Simulation summary

crystal, symmetry, system, method, remark, result, expt.
TaVMoC2, R3m, "(11-20) surface, 6.0 Å film", HISS+SOC, doubtful: it includes the strain energy of another functional's geometry, surface energy 3.34 J/m², -
Hf4FeSi, P4/mcc, -, r²SCAN+rVV10, -, density of states within about 0.4 eV of the Fermi level 0.936 states/eV per atom, -
BaSn2Ge2, I4/mmm, "C_i⁰, 25-atom cell, μi = μi(pure element)", BEEF-vdW, doubtful: it includes the strain energy of another functional's geometry, formation energy 2.54 eV, -
(0 1 0) NbRuP surface, Pnma, 5.6 Å thin film, TM, doubtful: it includes the strain energy of another functional's geometry, surface energy 3.03 J/m², -
ordered Rb0.5K0.5Cl, Fm-3m, -, DFT-PBEsol, -, elastic constant C44 7.41 GPa; Poisson's ratio (Hill average) 0.279; longitudinal speed of sound in a polycrystal 3.540 km/s; transverse speed of sound in a polycrystal 1.959 km/s; elastic Debye temperature 214.9 K, "Rb0.5K0.5Cl (alloy, rock salt, Fm-3m): Poisson's ratio = 0.288 (300 K, Hill average from single-crystal constants, resonance), longitudinal speed of sound = 3.393 km/s (300 K, Hill average from single-crystal constants, resonance), transverse speed of sound = 1.851 km/s (300 K, Hill average from single-crystal constants, resonance), Debye temperature = 191 K (300 K, from elastic constants, Hill average from single-crystal constants, resonance)"
La2CoPdC, P4/mmm, -, DFT-r2SCAN, -, lattice constant a 5.317 Å; lattice constant c 3.599 Å, -
TaFeGe, P-62m, -, DFT-PBEsol, -, density of states within about 0.4 eV of the Fermi level 0.776 states/eV per atom, -
(11-20) Eu2PBr surface, R-3m, 4.2 Å thin film, DFT-r2SCAN, doubtful: it includes the strain energy of another functional's geometry, surface energy 0.76 J/m², -
Ag2Al, P-62m, "Vac_Al⁰ (site 1 of 2), 27-atom supercell, Al-rich conditions", DFT-r2SCAN, doubtful, formation energy 0.35 eV, -
(1 1 0) VWGeSi3 surface, P4mm, 6.8 Å thin film, DFT-HSE06, -, density of states within about 0.2 eV of the Fermi level 0.560 states/eV per atom, -
(1 1 0) Sc4FeGa3 surface, P4/mmm, 4.5 Å thin film, r²SCAN+rVV10, -, density of states within about 0.2 eV of the Fermi level 0.672 states/eV per atom, -
Sb4Se3, R-3m, "neutral Sb vacancy (3-fold site), 28-atom cell, Sb-rich", BLYP+D3, doubtful: it includes the strain energy of another functional's geometry, formation energy 1.30 eV, -
HfPdNiAl, P-6m2, "(11-20) surface, 8.3 Å film", DFT-PBEsol, -, surface energy 2.08 J/m², -
Ba2CuH6, I4/mmm, -, HSEsol, -, computed band gap 0.00 eV, -
(11-20) KZn4P3 surface, R-3m, 10.0 Å thin film, DFT-r2SCAN, -, surface energy 0.55 J/m², -
Nb7Mo5, Cmmm, "Vac_Mo⁰ (next to 8 Nb), 24-atom supercell, Mo-rich conditions", DFT-HSE06, doubtful: it includes the strain energy of another functional's geometry, formation energy 3.32 eV, -
LaTl5S4, C2/m, -, OFR2, -, hole mass (harmonic mean over directions) 0.498 m_e, -
PtNi3Al4, I4/mmm, "(100) surface, 4.1 Å film", DFT-HSE06, -, computed band gap 0.00 eV, -
ordered W0.5Mo0.5SSe, P3m1, -, rev-vdW-DF2, -, computed widest gap near the Fermi level 0.796 eV; computed gap between filled and empty levels 0.796 eV, "W0.5Mo0.5SSe (alloy, P63/mmc): optical gap = 1.74 eV (nanostructure, UV-Vis absorbance)"
(11-20) ordered InP0.75As0.25 surface, P3m1, 4.2 Å thin film, DFT-r2SCAN, -, electron affinity 3.49 eV, -
ordered Ge0.5Si0.5O2, P-42_1m, "Vac_Ge⁰, calculated in a cell of 24 atoms", PBEsol+D3, "doubtful: the moment doesn't fit the electron count, so bands are partly filled on this k-mesh", net spin moment of the cell 3.656 μB; largest spin moment on one atom 0.345 μB, -
Zr3MoRh2, P-3m1, "Pd_Rh (site 1 of 3), 1 of 12 replaced", DFT-r2SCAN, -, density of states within about 0.4 eV of the Fermi level 0.554 states/eV per atom, -
Mg12PtIn3, P4/mmm, "Sn_In (site 2 of 2), 1 of 6 replaced", rMS-RPBEl, -, density of states within about 0.4 eV of the Fermi level 0.401 states/eV per atom, -
La5Ag3, P4/mmm, "Hf_La (next to 8 Ag and 6 La), 1 of 20 replaced", DFT-HSE06, -, density of states within about 0.4 eV of the Fermi level 0.961 states/eV per atom, -
ScInGaN3, C2/m, "Al substituting for Ga (site 1 of 2), 1 in 4", DFT-r2SCAN, -, substitution energy -2.11 eV, -
Sc6Te2Se, C2/m, "(010) surface, 5.7 Å film", DFT-PBEsol, -, surface energy 1.21 J/m², -
Sc6IrO12, R-3, -, DFT-PBEsol, -, bulk modulus 173 GPa, -
YAuCuIn, -, "(110) thin film, ~10 Å thick, outermost Au replaced by Cd", MGGAC, -, density of states within about 0.2 eV of the Fermi level 0.530 states/eV per atom, -
ZrCoCu4, F-43m, "Vac_Co⁰, 24-atom cell, μi = μi(pure element)", SevenNet-0 (machine-learned potential), -, formation energy 0.85 eV, -
InGa5N5As, Cm, "Cu_i⁰, calculated in a cell of 36 atoms", DFT-HSE06, -, density of states within about 0.4 eV of the Fermi level 0.070 states/eV per atom, -
Ta2Mo3CrC6, P3m1, "Vac_Mo⁰ (site 2 of 3), calculated in a cell of 48 atoms", DFT-r2SCAN, -, mean outward shift of the defect site's first shell of neighbours 0.099 Å; largest shift of a host atom 0.121 Å, -
Cu3Co2Pt4, C2/m, -, EAM (force field), -, volume 12.6 Å³ per atom, -